DFT results

| Formula | Symmetry | Theory | Remark | Volume [Å³ per atom] | measured |
|---|---|---|---|---|---|
| Mg2CrFeAl2O8 | Imm2 | PET-OMat-S (machine-learned potential) | not the ground state | 10 | - |
| Ti6C3O2 | C2/m | MACE-MPA-0 (machine-learned potential) | - | 11 | - |
| Sc6Sn2O | P-3m1 | PBEsol | - | 19 | - |
| TaCo2B4 | Immm | PET-OMat-S (machine-learned potential) | - | 9 | - |
| TiMo2Al | F-43m | r²SCAN+rVV10 | - | 15 | - |
| LaYSi2 | Amm2 | PBEsol | - | 23 | - |
| Ba2Ta15O32 | R-3 | MACE-MPA-0 (machine-learned potential) | - | 13 | volume 12.61 Å³/atom (diffraction) |
| CsK3Ta3BiO12 | R-3m | MACE-MPA-0 (machine-learned potential) | - | 14 | - |